Formula, Space group, System, Method, Remark, Work function [eV], measured
WMoSi4, Imma, "(110) surface, 7.8 Å film", DFT (LDA), -, 5.03, -
BiSb3Te6, -, "I incorporated on the Te sublattice (site 2 of 6) in a sheet, 1/12 substitution", DFT-r2SCAN, doubtful, 4.34, -
PdNiGe2, -, "(100) film, about 9 Å thick (on the ordered crystal's own axes)", DFT (LDA), -, 4.90, -
CuSn4 (1 1 0), "Ccce, No. 68", 5.6 Å thick, DFT-PBE, -, 4.35, -
GeIn2Te4, -, two-dimensional crystal, DFT-PBEsol, -, 5.16, -
MoSeTe, "Pm, No. 6", "two-dimensional crystal, 1 layer thick", DFT (LDA), -, 4.87, -
Sn, -, "(100) film, about 12 Å thick", DFT-PBE, -, 3.96, -
HfVSi4 (0 1 0), "Amm2, No. 38", 8.9 Å thick, vdW-DF-C09, -, 4.32, -
CoNiCu2 (1 1 0), "Pmmm, No. 47", 4.1 Å thick, DFT-PBEsol, -, 5.02, -
HfNbO4, P4/mmm, "(101) surface, 5.8 Å film", DFT-PBE, -, 3.71, -
LuAl3 (0001), "P63/mmc, No. 194", 9.2 Å thick, DFT-PBEsol, -, 4.08, -
half-Heusler NiMnSb, F-43m, "(110) surface, 10.4 Å film", DFT-PBE, -, 4.46, -
palladium(II) selenide (11-20), "P63/mmc, No. 194", 5.7 Å thick, BLYP, -, 4.70, -
Ni2TlS2, -, "(101)-oriented film, approximately 7 Å thick, with Se on the outermost S sites", DFT-PBEsol, -, 4.44, -
orthorhombic nickel monosilicide (0 1 0), "Pnma, No. 62", 10.2 Å thick, PW91, -, 4.83, NiSi (Pnma): work function 4.7 eV
ScCrC2, P63/mmc, "(11-20) surface, 8.1 Å film", DFT-PBE, doubtful, 3.64, -
Sc2Ta2GaAs (1 1 0), "F222, No. 22", 9.1 Å thick, r²SCAN+D3(BJ), -, 3.71, -
platinum ditelluride (10-10), "P-3m1, No. 164", 14.0 Å thick, DFT (LDA), -, 5.05, "PtTe2 (1T, P-3m1): work function 4.65 eV (single crystal, (001) face, ultraviolet photoelectron spectroscopy)"
NbTiN2 (11-20), "P3m1, No. 156", 8.0 Å thick, DFT-PBE, -, 3.52, -
MnPSe3, C2/m, "sheet, 1 layer", rev-vdW-DF2, -, 5.03, -
rock-salt hafnium monocarbide (0 0 1), -, 9.2 Å thick, DFT-PBEsol, -, 4.09, HfC (Fm-3m): work function 3.47 eV (298 K)
L12 Zr3Al (1 1 1), -, 5.0 Å thick, DFT-PBEsol, -, 4.04, -
HfVSe4, "C2/m, No. 12", "two-dimensional crystal, 2L", rSCAN, -, 5.78, -
MnZnTe2, -, "(10-10)-oriented film, approximately 11 Å thick, with Se on the outermost Te sites", PW91, -, 5.01, -